Calculated properties

crystal; symmetry; system; measured; functional; remark; result
ordered ZnSn₀.₂₅Ge₀.₂₅Si₀.₅N₂; P1; -; -; GGA-PBE; -; mean electron effective mass 0.22 electron masses
lithium zinc antimonide (LiZnSb); Cmc2₁; point defect In_Zn, 1 in 8; -; GGA-PBEsol; doubtful; substitution energy 0.9 eV
RbNa₂BO₃; Pmmn; point defect H_O (5-fold site), 16.7% H; -; LAK; doubtful; "net spin moment of the cell 0.108 μB; largest spin moment on one atom 0.004 μB"
Ga₆Te₃Se₂S; -; 2D sheet; -; GGA-PBEsol; doubtful: the cell and its end members may not have kept one structure; energy of mixing from Ga2TeSe and Ga2TeS as such sheets -1.648 meV/atom
HfWTi₂O₈; Pmm2; point defect Bi_Ti (site 1 of 2), 1 in 4; -; WC; doubtful: the average over energy may be far from the value at the Fermi level itself, and can even change the other way; density of states within about 0.4 eV of the Fermi level 0.191 states/eV per atom
B₂NP; R3m; neutral point defect V_B (next to 1 N), 28-atom cell, from the pure elements; -; PET-OMat-S (machine-learned potential); -; formation energy 1.2 eV
LaAgSb₂; P4/nmm; (100) surface plane, 6.6 Å film; -; GGA-PBEsol; -; "mean distance to the nearest neighbour 2.941 Å; distance between the film's outermost nuclei 4.943 Å; shortest distance between two atoms 2.718 Å"
wurtzite InN; P63mc; (11-20) surface, 10.7 Å film; InN (P63mc): electron affinity 5.7 eV; GGA-PBEsol; -; electron affinity 5.1 eV
zirconium nitride (ZrN); P6₃/mmc; neutral point defect Hᵢ, 36-atom cell, Zr-rich; -; optB88-vdW; doubtful: it includes the strain energy of another functional's geometry; formation energy 0.6 eV
ordered Hf₀.₂₅Zr₀.₅Ti₀.₂₅Si; Pm; -; -; GGA-PBEsol; -; bulk modulus 154 GPa
ordered Sn₀.₅Si₀.₅C; P3m1; point defect B_Si (site 2 of 2), 25% B; -; GGA-PBE; -; "lattice constant c 10.97 Å; mean distance from the doped site to its 4 nearest neighbours 2.001 Å; change in volume per atom -1.974 %"
cobalt (Co); -; slab cut parallel to the (0001) plane, about 12 Å thick, with Ir for the outermost Co; -; GGA-PBE; -; "density of states within about 0.2 eV of the Fermi level 0.978 states/eV per atom; spin polarisation near the Fermi level -26.78 %; largest spin moment on one atom 1.696 μB"
calcium fluoride (CaF₂); Pmc2₁; (010) surface plane, 4.2 Å film; -; r²SCAN; -; electron affinity 2.4 eV
stannite Cu₂HgSnSe₄; I4̄2m; neutral point defect V_Cu, 32-atom cell, from the pure elements; -; GGA-PBE; -; formation energy 0.5 eV
ordered In₀.₂₅Ga₀.₂₅Al₀.₅P₀.₇₅As₀.₂₅; Pm; -; -; GGA-PBEsol; -; formation energy -0.4 eV per atom
HfTaSi; Fmmm; (110) surface, 8.9 Å film; -; WC; -; work function 3.7 eV
vacancy-ordered double perovskite rubidium hexachloropalladate; -; (111) surface plane, 22.8 Å film; -; LDA; -; ionization potential 6.8 eV
BaCu₂Ga; R3̄m; -; -; r²SCAN; -; density of states within about 0.4 eV of the Fermi level 0.490 states/eV per atom
TiTaC₂; R3̄m; -; -; vdW-DF-C09; -; density of states within about 0.4 eV of the Fermi level 0.289 states/eV per atom
BiSb₂AsSeTe₅; Cm; -; -; r²SCAN+D3(BJ); -; energy of mixing from BiSb3SeTe5 and BiAs3SeTe5 in the Cm structure 17.29 meV/atom
YSc2N3; Cmcm; C substituting for N (next to 4 Sc and 2 Y), 8.33% C; -; GGA-PBEsol; doubtful; "net spin moment of the cell 0.106 μB; largest spin moment on one atom 0.055 μB"
indium(I) iodide (InI); Cmcm; -; volume 37.20 Å³/atom (diffraction); PET-OMAD-S (machine-learned potential); -; volume 34 Å³ per atom
ordered Sn₀.₅Ge₀.₅BiSbTe₄; C2/m; -; -; LDA; doubtful: it includes the strain energy of another functional's geometry; energy of mixing from SnBiSbTe4 and GeBiSbTe4 in the C2/m structure 1.097 meV/atom
Ba₂SrTi₃O₉; Amm2; point defect N_O (site 3 of 5), 5.56% N; -; rSCAN; -; "net spin moment of the cell 1 μB; largest spin moment on one atom 0.546 μB"
EuSn₃; P4/mmm; neutral point defect V_Sn (site 2 of 2), 32-atom cell; -; r²SCAN; -; "density of states within about 0.4 eV of the Fermi level 0.850 states/eV per atom; spin polarisation near the Fermi level 9.04 %; net spin moment of the cell 0.262 μB; largest spin moment on one atom 6.811 μB"
W2MoSi6; Fmmm; As substituting for Si (next to 1 Mo, 5 Si and 4 W), 1 in 18; -; GGA-PBEsol; -; density of states within about 0.4 eV of the Fermi level 0.164 states/eV per atom
LiSc₂Pt; Fm3̄m; (110) surface plane, 6.9 Å film; -; GGA-PBEsol; -; surface energy 1.4 J/m²
TiSSe; P6₃mc; 2D sheet, 3 layers; -; PBE+D3(BJ); -; theoretical band gap 0.0 eV
GaAl₂N₂As; P2₁; (100) surface plane, 15.5 Å film; -; PBE+D3(BJ); -; theoretical band gap 1.6 eV
MoReS₄; -; neutral point defect V_S (next to 2 Mo and 1 Re) in a sheet, 36-atom cell, from the pure elements; -; GGA-PBEsol; -; formation energy 1.3 eV
beta-lead(II) oxide; -; -; formation enthalpy -52.07 kcal/mol, or -1.129 eV/atom (yellow, orthorhombic, 298 K); LDA; doubtful: it includes the strain energy of another functional's geometry; formation energy -1.3 eV per atom
LiAuI4; P21/c; sheet, 2 layers; -; r²SCAN+D3(BJ); -; electron affinity 5.5 eV